Experimentally, AgAlTe2 (chalcopyrite, I-42d) has a band gap of 2.27 eV (300 K). According to HSE12, AgAlTe2 [Pmn21] has a calculated band gap of 0.9 eV.
At the TM level, trigonal Cd5ZnSSe5 [P3m1] ((0001)-plane biaxial strain: -2%) shows a calculated band gap of 0.7 eV.
At the DFT-PBEsol level, orthorhombic Sc8In2AlGa [Imm2] shows a calculated band gap of 0.0 eV.
At the optB88-vdW level, Sc6AlGaO [I-4m2] shows a calculated band gap of 0.0 eV.
According to evGW0@r2SCAN, orthorhombic TlTaF8 [Amm2] has a calculated band gap of 4.4 eV.
According to rSCAN, LaYGeN2O2 [P3m1] has a calculated band gap of 1.9 eV.
According to DFT-PBEsol, double perovskite MgLa2GeO6 ((0001)-plane biaxial strain: -2%) has a calculated band gap of 4.3 eV.
At the BEEF-vdW level, tetragonal WPt3 [P4/mmm] (cell parameters taken from WNi3) shows a calculated band gap of 0.0 eV.
According to hybrid DFT (HSE06), tetragonal MgSn2Zn3O6 [P4mm] has a calculated band gap of 0.3 eV.
According to PBEsol+DMFT, monoclinic Lu2Mo2C3 [C2/m] ((001)-plane biaxial strain: -1.5%) has a calculated band gap of 0.0 eV.
In the lab, unstrained TiRu (B2, Pm-3m) shows a band gap of 0 eV (a metal, no gap). According to v2-sregTM, B2 TiRu [Pm-3m] (+0.75% strain applied along the [111] axis) has a calculated band gap of 0.0 eV.
Experimentally, CdO (Fm-3m) has an optical gap of 2.1 eV (mostly optical values, may exceed electronic gap). According to HSE12s, rock-salt CdO has a calculated band gap of 1.2 eV.
According to hybrid DFT (HSE06), tetragonal Rb2ZnSnTe4 [I-42m] has a calculated band gap of 1.6 eV.
According to hybrid DFT (HSE06), orthorhombic MgNiO2 [Pmmm] has a calculated band gap of 4.7 eV.
According to DFT-PBEsol, hexagonal LaFe2Ga [P6_3/mmc] (cell parameters taken from LaFe2Si) has a calculated band gap of 0.0 eV.
According to hybrid DFT (HSE06), trigonal ZrTiSnS6 [P3m1] has a calculated band gap of 1.3 eV.
At the HISS level, monoclinic Hf3Ti2S5Se5 [Cm] ((010)-plane biaxial strain: -2%) shows a calculated band gap of 0.9 eV.
In the lab, PtS2 (P-3m1) shows a band gap of 0.7 eV (powder, quoted from Hulliger). At the DSH level, 1T-PtS2 shows a calculated band gap of 1.2 eV.
According to HSEsol, C8H10 [Pbca] (-3% biaxial strain in the (100) plane) has a calculated band gap of 6.9 eV.
According to SCAN, tetragonal WCrPd4 [P4/mmm] (remark: not the ground state; doubtful) has a calculated band gap of 0.0 eV.
At the DFT-PBEsol level, cubic Lu2RuIr [Fm-3m] (cell parameters taken from Sc2RuIr) shows a calculated band gap of 0.0 eV.
At the WC level, orthorhombic PdCoCu4 [Pmmm] shows a calculated band gap of 0.0 eV.
At the BEEF-vdW level, monoclinic RePtS2Se2 [Cm] shows a calculated band gap of 0.0 eV.
At the HISS level, tetragonal Mn2Hf2CSi2 [I4/mmm] (ferromagnetic (001) planes stacked antiferromagnetically) shows a calculated band gap of 0.0 eV.
At the WC level, tetragonal TiNi6Si [P4/mmm] shows a calculated band gap of 0.0 eV.
At the hybrid DFT (HSE06) level, rhombohedral CsRbSn2O3 [R-3m] (+2.4% shear, axes [1-100] and [0001]) shows a calculated band gap of 1.8 eV.
According to AM05, rhombohedral Ga7P2N2Sb3 [R3m] has a calculated band gap of 0.0 eV.
Measurements on unstrained Sb2Te3 (rhombohedral, R-3m) find a band gap of 0.3 eV. At the evGW0@r2SCAN level, rhombohedral Sb2Te3 [R-3m] (+1.2% shear, axes [11-20] and [1-100]) shows a calculated band gap of 0.3 eV.
According to DFT (r2SCAN), TiNi3Ge2 [P63/mmc] (-1.6% uniaxial strain along [0001]) has a calculated band gap of 0.0 eV.
In the lab, C4H10N2O4 (P212121) at ambient pressure shows an optical gap of 5.1 eV (single crystal, UV-vis absorbance and diffuse reflectance edge). According to HSE06+D3(BJ), orthorhombic C4H10N2O4 [P2_12_12_1] (at 4 GPa) has a calculated band gap of 6.6 eV.
According to DFT (r2SCAN), orthorhombic Mn2Fe2Pd3 [Imm2] (+4.5% shear, axes [100] and [010]) (remark: doubtful: it relaxed to a cell whose proportions differ from the given one's by over 8%) has a calculated band gap of 0.0 eV.
At the hybrid DFT (HSE06) level, orthorhombic Sr4In2Au6Sn3Ge5 [Fmm2] shows a calculated band gap of 0.0 eV.